Computed values

| formula | symmetry | system | theory | mean atomic volume [A^3/atom] | experiment |
|---|---|---|---|---|---|
| ordered Ge$_{0.5}$Sn$_{0.25}$Si$_{0.25}$O$_{2}$ | Immm | -2.4% (010) biaxial strain | rigid-ion Morse (force field) | 9.5 | - |
| ilmenite TiFeO$_{3}$ | R-3 | +1.2% (0001) biaxial strain | DFT-LDA | 9.9 | unstrained TiFeO3 (R-3): volume = 10.53 Å³/atom (diffraction) |
| Ta$_{3}$VO$_{8}$ | P2/m | - | DFT (PBE) | 11.7 | - |
| LuNbO$_{2}$Se$_{2}$ | P-4m2 | P = 8 GPa | MACE-MPA-0 (machine-learned potential) | 18.2 | - |
| PtPdGeSi | Pm | uniaxially strained by +0.8% along [100] | PET-OMat-S (machine-learned potential) | 16.0 | - |
| TiAl | C2/m | - | DFT (PBE) | 16.3 | - |
| Al$_{6}$NP$_{3}$Sb$_{2}$ | P3m1 | P = 1.5 GPa | r2SCAN meta-GGA | 21.0 | - |
| BaSrHfNbO6 | F-43m | - | DFT (PBE) | 14.1 | - |
| Sr$_{2}$OCl$_{2}$ | Cmmm | - | PET-OMAD-S (machine-learned potential) | 23.2 | - |
| LaLuAl$_{2}$O$_{6}$ | P4/mmm | - | SevenNet-l3i5 (machine-learned potential) | 10.5 | - |
| In$_{2}$GaS$_{3}$ | Immm | -0.75% (001) biaxial strain | DFT (PBE) | 21.7 | - |
| CrMoN2 | Pmm2 | -1.5% biaxial strain in the (001) plane | DFT (PBEsol) | 8.7 | - |